DFT results

crystal & symmetry & case & functional & remark & result & experiment \\
\hline
HfBi$_{2}$SrO$_{6}$ & R3 & - & r²SCAN+D3(BJ) & - & volume per atom 15.5 Å3/atom & - \\
Ni$_{2}$Pt$_{3}$Ru & P3m1 & - & LDA (VWN) & - & net spin moment 0.29 μB/atom & - \\
Cu$_{2}$PtSc & P4/mmm & under 10 GPa & DFT-HSE06 & without LO-TO splitting & highest Γ-point phonon frequency 265 1/cm & - \\
Zn$_{4}$CdSSe$_{4}$ & R3m & - & r²SCAN+rVV10 & - & volume per atom 22.9 Å3/atom & - \\
Cd$_{2}$GeSiAs$_{4}$ & I$\bar{4}$ & under 1.5 GPa & DD-r²SCANH & - & theoretical direct gap E$_{g}$,dir 1.091 eV & - \\
Nb$_{2}$SrBaO$_{6}$ & Fm$\bar{3}$m & - & DFT-r2SCAN & - & D(E) averaged from about 0.2 eV below to about 0.2 eV above E$_{F}$ 0.246 states/eV per atom & - \\
YGeBi & Cmcm & - & DFT-PBEsol & without LO-TO splitting & highest Γ-point phonon frequency 182 1/cm & - \\
Zr4PdAg & P4/mmm & - & SOGGA & - & heat of formation -0.30 eV per atom & - \\
Si4GeSn3 & R3m & - & DFT (LDA) & doubtful: it includes the strain energy of another functional's geometry & heat of formation 0.17 eV per atom & - \\
Co4Hf3Ga & Im-3m & - & HSE12 & - & net spin moment 0.42 μB/atom & - \\
CdRb$_{2}$F$_{6}$ & Fm$\bar{3}$m & - & DFT-r2SCAN & - & volume per atom 17.6 Å3/atom & - \\
Y$_{3}$ZnN & Pmmm & in the unit cell of MgY$_{3}$N & DFT (LDA) & - & D(E) averaged from about 0.2 eV below to about 0.2 eV above E$_{F}$ 0.755 states/eV per atom & - \\
cubic perovskite cesium cadmium trichloride & - & +3% isotropic strain within the (001) plane & DFT-r2SCAN & - & volume per atom 30.3 Å3/atom & unstrained CsCdCl3 (Pm-3m): volume 28.12 Å³/atom (diffraction) \\
Na$_{2}$KPO$_{3}$S & Cm & -1.5% isotropic strain within the (001) plane & DFT-r2SCAN & - & maximum distance from O to its first-shell neighbors 1.536 Å; strain along the (001) plane normal 1.029 % & - \\
MgSc2O4 & R3m & - & DFT-PBEsol & - & electron effective mass 0.95 mₑ & - \\
Pt$_{3}$Ni$_{3}$Cr$_{2}$ & Fmmm & - & v2-sregTM & - & net spin moment 0.55 μB/atom & - \\
Al$_{5}$Ta$_{3}$ & Pmmm & - & DFT-r2SCAN & - & electron-phonon coupling constant λ 0.463; electronic mean free path at T = 300 K 6.382 nm & - \\
Ca3SnSe4 & P4/mmm & - & HISS & - & volume per atom 26.6 Å3/atom & - \\
Cu$_{2}$Ni & P$\bar{3}$m1 & ε_[11$\bar{2}$0] = +2.25%, uniaxial & MEAM (force field) & - & strain energy per atom 2.798 meV atom⁻¹; uniaxial stress σ (positive in tension) 3.298 GPa & - \\
SnLiRbCl$_{6}$ & P312 & - & BLYP & - & ε$_{∞}$ (isotropic average) 2.635; n$_{∞}$ (orientational average) 1.623; refractive index difference n$_{e}$ − n$_{o}$ -0.081 & - \\
YNiSi & P-6m2 & - & DFT-r2SCAN & doubtful: it relaxed to a cell whose proportions differ from the given one's by over 8%; without LO-TO splitting & highest Γ-point phonon frequency 368 1/cm & - \\
Al$_{3}$Ti$_{2}$ & C2/m & - & SevenNet-l3i5 (machine-learned potential) & doubtful: it relaxed to a cell whose proportions differ from the given one's by over 8% & lowest zone-centre optic mode frequency (negative when imaginary) 140.4 1/cm & - \\
NbCuNi6 & Cmmm & -1% biaxial strain in the (001) plane & DFT-r2SCAN & - & theoretical VBM–CBM gap 0.00 eV & - \\
Ga$_{4}$AuCuLa$_{6}$ & I4/mmm & - & SOGGA & - & D(E) averaged from about 0.4 eV below to about 0.4 eV above E$_{F}$ 0.812 states/eV per atom; alloy formation enthalpy from the P4/mmm parent compounds La$_{3}$AuGa$_{2}$ and La$_{3}$CuGa$_{2}$ 5.017 meV atom⁻¹ & - \\